monoclinic Sr4Mg3FeF16 (Cm); r2SCAN; magnetic moment 0.17 μB/atom
orthorhombic VTaO4 (Cmmm), biaxial ε∥ = +1%, (100) plane; PW91; magnetic moment 0.33 μB/atom
cubic Y2MnFeO6 (Fm-3m), using the La2MnFeO6 cell parameters; PBE+U; magnetic moment 0.84 μB/atom
tetragonal Fe2CoPt2 (I4mm); LDA; magnetic moment 1.57 μB/atom
rhombohedral SnNiC2O6 (R-3); r2SCAN; magnetic moment 0.20 μB/atom
tetragonal Mo2Co2Ni (I4/mmm), biaxially strained by +2.25% in the (110) plane, cell otherwise fixed; PBEsol; magnetic moment 0.57 μB/atom
rhombohedral MgMn4S6 (R-3), biaxial ε∥ = -3.6%, (0001) plane; WC; magnetic moment 0.01 μB/atom
FeNiO4, atomically thin sheet; PBE; magnetic moment 0.33 μB/atom
Ca2HfRuO6 (P4/mmm); HSEsol (remark: doubtful); magnetic moment 0.21 μB/atom
trigonal Li2V6TlO12 (P-3); PBE+U; magnetic moment 0.43 μB/atom
MnCoNiGe (F-43m); revTPSS; magnetic moment 1.27 μB/atom; vs measured: MnCoNiGe (alloy, Fm-3m): saturation moment per atom 1.025 μB (5 K, magnetisation isotherm to 50 kOe)
Ni3Cu3InSn (Pmm2), on the lattice of Ni3Au3InSn; PBEsol; magnetic moment 0.06 μB/atom
body-centered cubic Ni; r2SCAN; magnetic moment 0.67 μB/atom; vs measured: Ni (bcc, Im-3m): saturation moment per atom 0.52 μB (film under 3.5 nm thick on GaAs(001))
tetragonal CoFeNi2 (P4mm); PBE; magnetic moment 1.37 μB/atom
hexagonal NbCrZn4 (P63/mmc); PBE; magnetic moment 0.00 μB/atom
monoclinic GaVTe4 (P2/m); r2SCAN; magnetic moment 0.00 μB/atom